Relaxed structures from a DFT study of Ba on Mg's site in MgF2 (P42/mnm)

They can include metastable forms and reference structures, such as a clean host or a free molecule. Learned potentials proposed many of the starting structures, and made any amorphous part.

A periodic cell (BaF52Mg25), relaxed in r2SCAN:
78
Lattice="9.2388 0 -3.0447 0 4.6194 -9.1341 4.6194 9.2388 0" pbc="T T T"
Mg 6.886 6.94 -10.612
F 10.168 8.319 -10.62
F 8.332 10.072 -10.619
Mg 11.401 11.448 -10.613
F 10.053 12.897 -10.58
F 8.243 5.612 -10.298
Mg 4.667 9.33 -9.156
F 12.415 12.453 -9.154
Mg 4.577 4.668 -9.122
F 5.926 6.086 -9.097
F 10.664 6.065 -9.12
F 1.635 6.282 -9.135
F 7.791 7.879 -9.1
F 3.335 7.952 -9.136
Mg 9.251 9.163 -9.107
F 10.598 10.588 -9.082
F 5.975 10.816 -9.139
F 7.731 12.543 -9.129
Ba 4.759 13.665 -9.139
Mg 9.232 4.642 -8.952
F 12.962 10.197 -7.719
F 5.5 3.719 -7.648
F 3.71 5.546 -7.564
Mg 6.91 6.945 -7.603
Mg 2.418 7.036 -7.575
F 10.155 8.307 -7.583
F 5.562 8.4 -7.649
F 8.336 10.113 -7.641
F 3.72 10.209 -7.629
Mg 11.528 11.564 -7.62
F 8.301 5.547 -7.515
Mg 7.037 11.515 -7.533
F 1.107 3.596 -7.077
F 7.762 3.276 -6.119
Mg 4.657 4.615 -6.081
F 6.019 6.025 -6.097
F 10.62 5.97 -6.138
F 7.839 7.842 -6.099
F 3.254 7.9 -6.058
Mg 9.221 9.242 -6.087
Mg 4.657 9.281 -6.149
F 6.136 10.552 -6.05
F 10.557 10.681 -6.133
F 3.376 3.139 -6.027
Mg 9.207 4.591 -6.042
F 12.87 10.23 -4.939
F 5.544 8.312 -4.684
Mg 2.346 2.312 -4.553
Mg 6.888 2.304 -4.609
F 10.165 3.703 -4.579
F 3.737 5.55 -4.581
Mg 11.415 6.826 -4.605
Mg 2.332 6.935 -4.562
Mg 6.953 6.923 -4.586
F 10.123 8.303 -4.63
F 0.906 3.682 -4.457
F 5.559 3.722 -4.546
F 8.312 5.474 -4.548
F 8.362 10.138 -4.525
Mg 4.633 9.259 -3.233
F 3.279 3.271 -3.075
Mg 4.65 4.666 -3.064
F 6.118 5.933 -3.088
F 7.997 7.732 -3.108
F 6.088 1.334 -3.036
F 1.449 1.429 -3.04
F 7.87 3.1 -3.041
Mg 9.206 4.515 -3.034
F 10.547 5.88 -3.04
F 12.045 7.703 -3.037
F 3.214 7.817 -3.035
Mg 9.288 9.197 -3.049
F 5.742 8.211 -2.055
F 3.747 0.94 -1.564
Mg 2.424 2.418 -1.559
Mg 7.047 6.879 -1.602
F 5.565 3.773 -1.536
F 3.726 5.581 -1.547

A periodic cell (BaF52Mg25, charge +1, atomic moments summing to 0.9 μB), relaxed in r2SCAN with forces of up to 0.31 eV/Å left:
78
Lattice="9.2388 0 -3.0447 0 4.6194 -9.1341 4.6194 9.2388 0" pbc="T T T"
Mg 6.885 6.951 -10.631
F 10.186 8.321 -10.624
F 8.354 10.064 -10.618
Mg 11.399 11.457 -10.61
F 10.034 12.891 -10.589
F 8.282 5.614 -10.338
Mg 4.668 9.338 -9.161
F 12.401 12.48 -9.155
Mg 4.585 4.671 -9.122
F 10.666 6.043 -9.132
F 5.956 6.07 -9.115
F 1.62 6.312 -9.139
F 7.82 7.85 -9.114
F 3.334 7.957 -9.137
Mg 9.274 9.156 -9.11
F 10.606 10.59 -9.081
F 5.988 10.82 -9.143
F 7.713 12.559 -9.129
Ba 4.833 13.61 -9.142
Mg 9.217 4.646 -8.931
F 5.57 8.411 -7.658
F 12.963 10.222 -7.731
F 5.492 3.717 -7.642
F 3.712 5.553 -7.575
Mg 2.432 7.045 -7.576
Mg 6.904 6.951 -7.606
F 10.163 8.298 -7.583
F 8.353 10.1 -7.646
F 3.73 10.233 -7.635
Mg 11.517 11.572 -7.622
F 8.295 5.554 -7.51
Mg 7.067 11.494 -7.54
F 1.066 3.529 -7.042
Mg 4.648 9.286 -6.161
F 7.779 3.262 -6.114
Mg 4.653 4.626 -6.083
F 6.013 6.033 -6.103
F 10.625 5.977 -6.142
F 7.84 7.849 -6.104
F 3.257 7.902 -6.052
Mg 9.231 9.235 -6.09
F 10.584 10.662 -6.121
F 3.356 3.158 -6.036
Mg 9.21 4.603 -6.038
F 6.14 10.559 -6.046
F 12.897 10.23 -4.908
F 5.551 8.328 -4.686
Mg 6.89 2.316 -4.599
F 5.559 3.732 -4.554
F 10.175 3.716 -4.584
F 3.742 5.56 -4.578
Mg 11.418 6.827 -4.605
Mg 2.335 6.931 -4.565
Mg 6.954 6.922 -4.604
F 10.104 8.29 -4.615
Mg 2.358 2.325 -4.544
F 0.906 3.678 -4.457
F 8.32 5.487 -4.54
F 8.362 10.144 -4.536
Mg 4.617 9.284 -3.256
F 3.287 3.278 -3.077
Mg 4.654 4.671 -3.065
F 6.121 5.952 -3.089
F 7.965 7.764 -3.105
F 6.084 1.345 -3.04
F 1.447 1.427 -3.036
F 7.872 3.113 -3.046
Mg 9.222 4.517 -3.036
F 10.567 5.892 -3.04
F 12.03 7.741 -3.036
F 3.215 7.841 -3.031
Mg 9.284 9.22 -3.044
F 5.752 8.201 -2.093
F 3.74 0.948 -1.557
Mg 2.433 2.438 -1.561
Mg 7.075 6.852 -1.593
F 5.571 3.786 -1.535
F 3.739 5.602 -1.549

A periodic cell (BaF52Mg25), relaxed in r2SCAN:
78
Lattice="9.2388 0 -3.0447 0 4.6194 -9.1341 4.6194 9.2388 0" pbc="T T T"
Mg 6.844 6.967 -10.591
F 10.15 8.296 -10.623
F 8.309 10.08 -10.634
Mg 11.421 11.432 -10.615
F 10.097 12.908 -10.607
F 8.178 5.65 -10.182
Mg 4.664 9.34 -9.15
Mg 4.581 4.66 -9.129
F 10.665 6.045 -9.135
F 5.896 6.105 -9.083
F 1.746 6.224 -9.14
F 7.758 7.914 -9.092
F 3.332 7.968 -9.14
Mg 9.226 9.181 -9.111
F 10.588 10.587 -9.091
F 5.984 10.782 -9.139
F 12.411 12.441 -9.149
F 7.759 12.534 -9.14
Mg 9.235 4.615 -8.947
F 5.498 3.716 -7.651
F 12.963 10.187 -7.723
F 3.731 5.553 -7.561
Mg 6.912 6.939 -7.597
Mg 2.443 7.039 -7.573
F 10.136 8.305 -7.593
F 5.557 8.389 -7.639
F 8.319 10.13 -7.634
F 3.705 10.166 -7.607
Mg 6.999 11.54 -7.56
Mg 11.523 11.554 -7.624
F 8.314 5.548 -7.505
F 1.03 3.61 -7.184
F 7.736 3.301 -6.128
Mg 4.646 4.617 -6.091
F 6.023 6.018 -6.088
F 10.613 5.961 -6.134
F 7.845 7.836 -6.088
Mg 9.216 9.24 -6.093
Mg 4.661 9.271 -6.141
F 6.118 10.569 -6.058
F 10.521 10.699 -6.144
F 3.328 3.168 -6.042
Mg 9.205 4.582 -6.037
F 3.252 7.892 -6.044
F 12.811 10.267 -5.05
F 5.558 8.309 -4.671
Mg 2.342 2.299 -4.559
Mg 6.85 2.331 -4.633
F 10.154 3.673 -4.566
F 3.724 5.553 -4.591
Mg 11.429 6.812 -4.607
Mg 2.31 6.928 -4.569
Mg 6.955 6.914 -4.58
F 10.145 8.305 -4.616
F 0.902 3.663 -4.46
F 5.538 3.734 -4.543
F 8.306 5.462 -4.537
F 8.37 10.141 -4.53
Mg 4.636 9.233 -3.233
F 3.274 3.269 -3.094
Mg 4.629 4.684 -3.071
F 6.092 5.959 -3.084
F 7.955 7.761 -3.091
Mg 9.286 9.193 -3.054
Ba 9.193 0.056 -3.044
F 6.127 1.312 -3.045
F 1.458 1.409 -3.033
F 7.886 3.058 -3.042
Mg 9.198 4.518 -3.027
F 10.527 5.891 -3.042
F 12.167 7.59 -3.042
F 3.201 7.806 -3.047
F 5.661 8.228 -1.944
F 3.789 0.954 -1.583
Mg 2.453 2.417 -1.567
F 5.546 3.78 -1.554
F 3.705 5.547 -1.56
Mg 7.002 6.903 -1.579

A periodic cell (BaF128Mg63), relaxed in r2SCAN with forces of up to 0.17 eV/Å left:
192
Lattice="-9.2388 -9.2388 0 9.2388 -9.2388 0 0 -9.2388 12.1788" pbc="T T T"
Mg 0.008 -13.873 0
F -3.219 -12.475 -0.001
F 7.449 -10.726 -0.001
F 3.214 -10.641 -0.001
F -1.427 -5.991 -0.001
F -3.27 -3.322 0
F -3.69 -14.795 1.526
F -5.481 -12.999 1.491
F -0.928 -12.954 1.508
F 3.701 -12.949 1.539
Mg -2.319 -11.55 1.512
Mg 2.302 -11.547 1.52
F -3.741 -10.157 1.493
F 0.9 -10.148 1.504
F -5.571 -8.337 1.537
F -0.93 -8.32 1.503
F 3.712 -8.311 1.506
Mg -2.328 -6.922 1.516
Mg 2.304 -6.922 1.512
F -3.728 -5.534 1.545
F 0.909 -5.5 1.494
F -0.908 -3.668 1.532
Mg -2.303 -16.178 1.556
Mg 2.361 -16.065 1.566
F 0.929 -14.711 1.559
Mg -6.829 -11.646 1.613
Mg 6.805 -11.615 1.569
F 5.451 -10.18 1.568
F -0.953 -17.517 1.836
F -8.139 -10.325 2.105
F -3.223 -12.465 3.034
F 1.386 -12.45 3.041
F -1.415 -10.635 3.023
F 3.201 -10.63 3.043
Mg -4.616 -9.245 3.05
Mg -0.01 -9.236 3.008
F -3.238 -7.836 3.03
F 1.39 -7.829 3.024
F -1.413 -6.005 3.027
F 3.218 -6.019 3.036
F -3.27 -17.048 3.081
F 1.404 -17.048 3.061
F -1.437 -15.21 3.081
F 3.231 -15.245 3.096
Mg -4.602 -13.881 3.061
Mg 4.606 -13.859 3.061
Mg -0.019 -13.841 3.054
F -7.735 -12.602 3.103
F 5.994 -12.485 3.102
F -5.873 -10.75 3.106
F 7.804 -10.647 3.057
Mg 4.591 -9.221 3.057
Mg 0 -4.625 3.051
Mg -0.013 -18.467 3.239
F 0.903 -10.15 4.514
F -0.927 -8.321 4.513
F 3.686 -17.584 4.561
Mg -2.324 -16.159 4.588
Mg 2.295 -16.17 4.592
F -3.712 -14.769 4.584
F 0.895 -14.769 4.57
F 5.52 -14.772 4.566
F -5.513 -12.97 4.582
F -0.914 -12.93 4.572
F 3.698 -12.948 4.568
F 8.339 -12.93 4.563
Mg -6.916 -11.565 4.595
Mg -2.321 -11.547 4.554
Mg 2.303 -11.549 4.556
Mg 6.924 -11.539 4.592
F -3.686 -10.126 4.572
F 5.523 -10.137 4.571
F 3.686 -8.328 4.577
Mg -2.322 -6.923 4.553
Mg 2.301 -6.922 4.556
F 0.881 -5.556 4.572
F 0.918 -19.397 4.708
F -0.93 -17.553 4.687
Mg -0.009 -9.236 5.998
F -1.408 -19.871 6.112
Mg 4.612 -18.474 6.084
F -3.241 -17.064 6.106
F 1.386 -17.075 6.112
F 5.995 -17.063 6.067
F -6.025 -15.261 6.081
F 3.211 -15.26 6.094
F -1.418 -15.242 6.107
F 7.82 -15.241 6.067
Mg -4.622 -13.861 6.096
Mg -0.008 -13.856 6.088
Mg 4.614 -13.861 6.078
Mg 9.231 -13.857 6.087
F -7.834 -12.475 6.104
F -3.223 -12.458 6.079
F 1.405 -12.476 6.068
F 6.014 -12.458 6.095
F -6.006 -10.65 6.106
F 3.232 -10.651 6.068
F -1.408 -10.633 6.062
Mg 4.613 -9.236 6.09
F 1.388 -7.837 6.063
Mg -0.009 -18.474 6.177
F 0.916 -10.16 7.467
F -0.931 -8.314 7.488
F -0.914 -22.169 7.602
Mg -2.32 -20.786 7.619
Mg 2.303 -20.788 7.617
F -3.685 -19.365 7.602
F -5.551 -17.585 7.614
F 3.684 -17.566 7.597
Mg -6.943 -16.169 7.583
Mg -2.322 -16.162 7.622
Mg 2.3 -16.16 7.619
Mg 6.914 -16.158 7.586
F -8.344 -14.768 7.605
F -3.717 -14.771 7.608
F 0.881 -14.795 7.601
F 5.523 -14.769 7.59
F 3.723 -12.97 7.592
F -5.539 -12.947 7.606
F -0.9 -12.93 7.611
Mg 2.321 -11.565 7.579
Mg -2.315 -11.537 7.583
F -3.716 -10.137 7.603
F 0.904 -19.388 7.659
F -0.925 -17.558 7.662
Mg -0.014 -9.227 8.937
Mg -0.019 -23.079 9.121
F -3.224 -21.702 9.139
F 1.387 -21.689 9.133
F 3.199 -19.867 9.13
Mg -4.616 -18.485 9.125
Mg 4.59 -18.46 9.117
F -3.237 -17.074 9.145
F 1.389 -17.069 9.15
F -7.834 -17.049 9.113
F 5.967 -17.047 9.094
F 3.217 -15.256 9.139
F -6.005 -15.244 9.081
F -1.412 -15.244 9.147
F 7.802 -15.21 9.092
Mg -4.632 -13.858 9.114
Mg -0.001 -13.863 9.123
Mg 4.635 -13.88 9.114
F 1.504 -12.602 9.072
F -3.243 -12.484 9.073
F 3.364 -10.75 9.068
F -1.437 -10.647 9.12
F -1.416 -19.875 9.151
Mg -0.01 -18.476 9.167
F 1.098 -10.325 10.072
F 8.285 -17.517 10.34
F 0.928 -23.949 10.617
F 3.703 -22.186 10.636
F 5.45 -19.419 10.608
F -5.57 -17.575 10.638
Mg 6.935 -16.177 10.618
Mg -6.878 -16.065 10.609
F -3.726 -14.771 10.631
F 5.549 -14.793 10.647
F -0.91 -12.907 10.642
Mg -2.436 -11.614 10.608
Mg 2.409 -11.646 10.562
F -0.929 -22.195 10.668
Mg -2.32 -20.791 10.662
Mg 2.303 -20.786 10.655
F -3.741 -19.397 10.681
F 0.901 -19.385 10.67
F -0.929 -17.557 10.671
F 3.712 -17.55 10.668
Mg -2.327 -16.16 10.658
Mg 2.304 -16.163 10.662
F 0.909 -14.742 10.678
F 3.759 -12.998 10.685
F 1.493 -25.98 12.177
F -1.359 -24.56 12.177
Mg 4.607 -23.103 12.177
F 1.398 -21.701 12.176
F -1.418 -19.871 12.176
F -6.142 -19.825 12.177
Mg -4.653 -18.455 12.177
Mg -0.011 -18.475 12.177
Mg 4.63 -18.492 12.177
F -3.255 -17.061 12.176
F 1.386 -17.067 12.177
F 6.084 -17.13 12.177
F 3.228 -15.26 12.176
F -5.947 -15.213 12.177
Mg 4.675 -13.918 12.177
Mg -0.028 -13.832 12.175
F 1.344 -12.336 12.177
Ba 0.254 -9.518 12.173

A periodic cell (BaF52Mg25), relaxed in r2SCAN:
78
Lattice="9.2388 0 -3.0447 0 4.6194 -9.1341 4.6194 9.2388 0" pbc="T T T"
Mg 6.811 6.979 -10.577
F 10.132 8.277 -10.632
F 8.293 10.085 -10.643
Mg 11.434 11.44 -10.62
F 10.111 12.918 -10.615
F 8.116 5.647 -10.124
Mg 4.57 4.661 -9.13
F 10.644 6.041 -9.144
F 5.861 6.126 -9.071
F 1.813 6.155 -9.142
F 7.74 7.925 -9.091
F 3.311 7.978 -9.139
Mg 9.209 9.192 -9.115
Mg 4.652 9.343 -9.145
F 10.579 10.588 -9.104
F 5.988 10.758 -9.138
F 12.41 12.429 -9.139
F 7.77 12.524 -9.142
Mg 9.225 4.599 -8.946
F 5.497 3.721 -7.653
F 12.952 10.177 -7.722
Mg 6.906 6.935 -7.593
Mg 11.527 6.923 -7.617
Mg 2.444 7.032 -7.574
F 10.121 8.309 -7.598
F 5.546 8.385 -7.631
F 8.299 10.136 -7.633
F 3.694 10.155 -7.6
Mg 11.512 11.546 -7.625
Mg 6.971 11.554 -7.57
F 8.314 5.546 -7.495
F 3.736 5.555 -7.549
F 0.988 3.629 -7.24
F 10.482 10.719 -6.152
F 7.723 3.307 -6.128
Mg 4.637 4.616 -6.092
F 6.019 6.016 -6.08
F 10.604 5.958 -6.121
F 7.84 7.833 -6.082
Mg 9.201 9.243 -6.098
Mg 4.652 9.267 -6.137
F 6.096 10.583 -6.06
F 3.301 3.178 -6.046
Mg 9.201 4.577 -6.03
F 3.239 7.888 -6.041
F 12.751 10.262 -5.102
F 5.557 8.311 -4.664
Mg 2.33 2.294 -4.559
Mg 6.821 2.343 -4.646
F 3.704 5.551 -4.596
Mg 11.44 6.823 -4.604
Mg 6.948 6.913 -4.576
F 10.148 8.312 -4.615
F 10.138 3.649 -4.55
F 0.896 3.661 -4.459
F 5.522 3.745 -4.537
F 8.296 5.458 -4.529
F 8.358 10.139 -4.531
Mg 4.626 9.216 -3.227
F 6.127 1.316 -3.05
F 3.26 3.27 -3.096
Mg 4.607 4.695 -3.072
F 6.067 5.979 -3.079
F 3.194 7.793 -3.059
F 7.932 7.773 -3.082
Mg 9.281 9.191 -3.057
Ba 9.1 0.193 -3.04
F 1.444 1.406 -3.025
F 7.884 3.042 -3.04
Mg 9.191 4.528 -3.022
F 10.523 5.906 -3.043
F 12.224 7.577 -3.044
F 5.615 8.246 -1.881
F 3.805 0.961 -1.599
Mg 2.458 2.41 -1.566
F 5.526 3.786 -1.56
F 3.69 5.539 -1.559
Mg 6.972 6.918 -1.566

A periodic cell (BaF52Mg25), relaxed in HSE06 with forces of up to 0.13 eV/Å left:
78
Lattice="9.2388 0 -3.0447 0 4.6194 -9.1341 4.6194 9.2388 0" pbc="T T T"
Mg 6.889 6.939 -10.616
F 10.166 8.318 -10.621
F 8.334 10.076 -10.618
Mg 11.405 11.451 -10.613
F 10.052 12.897 -10.585
F 8.249 5.608 -10.315
Mg 4.667 9.328 -9.158
F 12.409 12.455 -9.152
Mg 4.58 4.666 -9.123
F 5.933 6.083 -9.1
F 10.667 6.061 -9.12
F 1.627 6.282 -9.134
F 7.792 7.875 -9.102
F 3.332 7.951 -9.136
Mg 9.251 9.162 -9.108
F 10.601 10.589 -9.086
F 5.973 10.813 -9.14
F 7.728 12.547 -9.129
Ba 4.772 13.667 -9.138
Mg 9.229 4.641 -8.956
F 12.963 10.197 -7.717
F 5.497 3.719 -7.646
F 3.709 5.544 -7.568
Mg 6.91 6.945 -7.603
Mg 2.418 7.035 -7.573
F 10.152 8.307 -7.585
F 5.56 8.4 -7.65
F 8.338 10.115 -7.642
F 3.724 10.209 -7.63
Mg 11.527 11.564 -7.621
F 8.303 5.547 -7.517
Mg 7.035 11.514 -7.537
F 1.095 3.591 -7.088
F 7.762 3.271 -6.118
Mg 4.655 4.615 -6.082
F 6.02 6.025 -6.098
F 10.621 5.971 -6.135
F 7.838 7.843 -6.099
F 3.253 7.899 -6.059
Mg 9.224 9.242 -6.087
Mg 4.657 9.282 -6.148
F 10.565 10.678 -6.131
F 3.367 3.141 -6.029
Mg 9.207 4.59 -6.042
F 6.139 10.552 -6.049
F 12.878 10.227 -4.92
F 5.541 8.312 -4.68
Mg 6.889 2.303 -4.606
F 10.162 3.703 -4.577
F 3.739 5.549 -4.58
Mg 11.419 6.828 -4.606
Mg 2.331 6.934 -4.563
Mg 6.952 6.924 -4.587
F 10.123 8.304 -4.626
Mg 2.345 2.312 -4.55
F 0.905 3.682 -4.46
F 5.556 3.721 -4.548
F 8.315 5.475 -4.548
F 8.363 10.138 -4.527
Mg 4.629 9.26 -3.228
F 3.278 3.272 -3.072
Mg 4.651 4.667 -3.063
F 6.121 5.935 -3.088
F 7.989 7.736 -3.105
F 6.089 1.333 -3.036
F 1.449 1.428 -3.038
F 7.871 3.103 -3.041
Mg 9.207 4.519 -3.034
F 10.553 5.884 -3.04
F 12.056 7.709 -3.037
F 3.209 7.819 -3.038
Mg 9.284 9.202 -3.048
F 5.731 8.207 -2.046
F 3.745 0.94 -1.56
Mg 2.423 2.418 -1.559
Mg 7.045 6.879 -1.598
F 5.565 3.771 -1.536
F 3.729 5.582 -1.546

A periodic cell (BaF52Mg25, charge +1, net moment 1 μB), relaxed in HSE06:
78
Lattice="9.2388 0 -3.0447 0 4.6194 -9.1341 4.6194 9.2388 0" pbc="T T T"
Mg 6.602 6.987 -10.713
Mg 11.474 11.457 -10.659
F 10.152 12.927 -10.65
F 10.15 8.267 -10.639
F 8.274 10.046 -10.609
F 8.301 6.145 -10.008
F 12.448 12.576 -9.218
Mg 4.585 4.621 -9.143
F 1.807 6.08 -9.139
F 5.947 6.069 -9.128
F 7.832 7.78 -9.133
F 3.305 7.952 -9.14
Mg 9.339 9.263 -9.142
Mg 4.601 9.369 -9.137
F 10.652 10.648 -9.121
F 5.975 10.74 -9.121
F 7.812 12.48 -9.141
Mg 9.371 4.571 -8.884
F 5.535 3.727 -7.66
F 5.589 8.351 -7.675
F 8.282 10.053 -7.692
F 13.002 10.209 -7.726
Mg 11.582 11.59 -7.658
F 3.795 5.557 -7.573
Mg 2.474 7.006 -7.591
F 10.136 8.298 -7.64
F 3.714 10.159 -7.577
Mg 6.974 11.533 -7.587
F 8.338 5.514 -7.518
Mg 6.853 6.828 -7.529
F 1.004 3.662 -7.285
F 10.515 10.697 -6.209
F 3.302 3.148 -6.066
F 7.733 3.323 -6.138
Mg 4.628 4.579 -6.092
F 1.468 6.013 -6.096
F 10.611 5.959 -6.144
F 7.834 7.793 -6.102
F 3.262 7.888 -6.064
Mg 4.69 9.249 -6.135
Mg 9.214 9.212 -6.125
F 6.117 10.578 -6.074
Mg 9.224 4.574 -6
F 6.016 5.968 -6.029
F 12.802 10.289 -5.073
Mg 6.817 2.34 -4.704
Mg 2.367 2.255 -4.551
F 3.701 5.538 -4.613
Mg 11.438 6.822 -4.624
Mg 2.329 6.938 -4.578
Mg 6.952 6.904 -4.55
F 5.567 8.302 -4.645
F 10.136 8.284 -4.624
F 8.388 10.114 -4.56
F 10.122 3.62 -4.521
F 5.503 3.712 -4.518
F 8.305 5.462 -4.515
F 0.931 3.618 -4.41
Mg 4.651 9.216 -3.198
F 6.159 1.242 -3.091
F 3.275 3.244 -3.081
Mg 4.573 4.717 -3.082
F 6.036 6.004 -3.055
F 12.288 7.561 -3.082
F 3.202 7.81 -3.063
Mg 9.253 9.152 -3.076
Ba 8.99 0.278 -2.951
F 1.493 1.362 -3.024
F 7.819 3.056 -3.038
Mg 9.182 4.529 -3.014
F 10.528 5.914 -3.033
F 7.892 7.772 -3.043
F 5.56 8.296 -1.738
F 3.869 0.981 -1.598
Mg 2.445 2.376 -1.561
F 3.655 5.529 -1.565
F 5.496 3.845 -1.54
Mg 6.926 6.923 -1.534

A periodic cell (BaF52Mg25, charge +1, net moment 1 μB), relaxed in HSE06:
78
Lattice="9.2388 0 -3.0447 0 4.6194 -9.1341 4.6194 9.2388 0" pbc="T T T"
Mg 6.897 6.952 -10.645
F 10.194 8.312 -10.63
F 8.367 10.048 -10.612
Mg 11.404 11.466 -10.615
F 10.021 12.885 -10.599
F 8.323 5.559 -10.444
Mg 4.658 9.33 -9.165
F 12.388 12.501 -9.154
Ba 4.865 13.58 -9.153
Mg 4.597 4.67 -9.128
F 10.666 6.03 -9.134
F 5.991 6.053 -9.13
F 1.597 6.284 -9.141
F 7.844 7.817 -9.128
F 3.332 7.945 -9.138
Mg 9.296 9.133 -9.108
F 10.608 10.595 -9.088
F 5.983 10.826 -9.148
F 7.697 12.559 -9.127
Mg 9.199 4.667 -8.929
F 5.574 8.415 -7.666
F 12.953 10.231 -7.746
F 5.476 3.711 -7.634
F 3.712 5.549 -7.59
Mg 2.428 7.035 -7.579
Mg 6.909 6.959 -7.608
F 10.171 8.29 -7.576
F 8.369 10.091 -7.648
F 3.738 10.235 -7.64
Mg 11.513 11.583 -7.625
F 8.292 5.556 -7.506
Mg 7.081 11.466 -7.545
F 1.021 3.541 -7.109
Mg 4.649 9.282 -6.164
F 3.311 3.181 -6.053
F 7.792 3.242 -6.105
Mg 4.646 4.634 -6.082
F 6.008 6.044 -6.105
F 10.63 5.977 -6.13
F 3.261 7.893 -6.058
F 7.831 7.856 -6.099
Mg 9.247 9.225 -6.081
F 6.127 10.579 -6.063
F 10.613 10.649 -6.113
Mg 9.211 4.603 -6.033
F 12.93 10.196 -4.818
F 5.539 8.342 -4.654
Mg 6.892 2.317 -4.59
F 5.555 3.733 -4.555
F 10.172 3.713 -4.584
F 3.746 5.558 -4.575
Mg 11.419 6.841 -4.597
Mg 2.34 6.925 -4.56
Mg 6.946 6.928 -4.603
F 10.098 8.29 -4.594
Mg 2.347 2.32 -4.54
F 0.901 3.689 -4.482
F 8.314 5.493 -4.53
F 8.366 10.157 -4.546
Mg 4.577 9.32 -3.268
F 3.278 3.276 -3.073
Mg 4.649 4.672 -3.062
F 6.098 5.992 -3.062
F 7.915 7.79 -3.08
F 6.081 1.35 -3.036
F 1.434 1.425 -3.035
F 7.877 3.122 -3.047
Mg 9.24 4.514 -3.038
F 10.571 5.902 -3.038
F 12.075 7.758 -3.029
F 3.221 7.852 -3.026
Mg 9.272 9.232 -3.046
F 5.735 8.243 -2.034
Mg 2.424 2.433 -1.557
Mg 7.104 6.821 -1.578
F 3.734 0.946 -1.547
F 5.58 3.789 -1.535
F 3.742 5.61 -1.542

A periodic cell (BaF52Mg25, charge +1, net moment 1 μB), relaxed in DD-RSH-CAM:
78
Lattice="9.2388 0 -3.0447 0 4.6194 -9.1341 4.6194 9.2388 0" pbc="T T T"
Mg 6.962 6.953 -10.62
F 10.193 8.312 -10.609
F 8.396 10.017 -10.622
Mg 11.409 11.466 -10.613
F 10.001 12.909 -10.65
F 8.324 5.588 -10.406
Mg 4.629 9.288 -9.151
F 12.367 12.476 -9.158
Ba 4.835 13.59 -9.23
Mg 4.593 4.658 -9.13
F 5.981 6.063 -9.141
F 10.694 6.063 -9.093
F 1.608 6.287 -9.144
F 3.31 7.932 -9.138
F 7.834 7.858 -9.101
Mg 9.307 9.137 -9.077
F 10.587 10.616 -9.097
F 5.943 10.784 -9.118
F 7.735 12.456 -9.123
Mg 9.234 4.648 -8.983
F 12.931 10.217 -7.781
F 5.553 8.392 -7.659
F 5.461 3.716 -7.647
F 3.698 5.518 -7.6
Mg 6.916 6.945 -7.634
Mg 2.407 7.005 -7.568
F 8.339 10.091 -7.625
F 3.712 10.189 -7.639
Mg 11.497 11.592 -7.63
F 8.318 5.56 -7.539
F 10.18 8.318 -7.538
Mg 7.035 11.494 -7.481
F 1.073 3.579 -7.124
F 5.986 6.011 -6.158
Mg 4.643 9.274 -6.18
F 7.767 3.292 -6.138
Mg 4.617 4.607 -6.093
Mg 9.205 4.635 -6.056
F 10.637 6.019 -6.112
F 7.793 7.823 -6.069
F 3.257 7.876 -6.063
Mg 9.213 9.232 -6.062
F 10.582 10.678 -6.112
F 3.336 3.147 -6.011
F 6.124 10.552 -6.023
F 12.91 10.249 -4.938
Mg 6.829 6.846 -4.664
F 5.491 8.317 -4.66
Mg 6.923 2.355 -4.631
F 10.16 3.739 -4.602
F 5.562 3.756 -4.559
F 3.771 5.556 -4.56
Mg 11.407 6.831 -4.571
Mg 2.326 2.338 -4.54
F 0.898 3.719 -4.467
F 8.306 5.53 -4.524
Mg 2.359 6.936 -4.544
F 10.046 8.294 -4.541
F 8.361 10.15 -4.507
Mg 4.574 9.37 -3.314
F 1.426 1.447 -3.05
F 6.136 1.414 -3.051
F 7.884 3.146 -3.06
F 3.274 3.255 -3.06
Mg 4.648 4.64 -3.054
Mg 9.264 4.492 -3.04
F 10.54 5.904 -3.031
F 6.107 5.97 -3.038
F 12.08 7.696 -3.032
F 3.288 7.842 -2.988
F 7.772 7.858 -3.042
Mg 9.358 9.367 -3.031
F 6.207 8.298 -2.169
F 3.748 0.956 -1.551
Mg 2.408 2.439 -1.547
F 5.591 3.791 -1.524
F 3.736 5.573 -1.54
Mg 7.057 6.655 -1.461
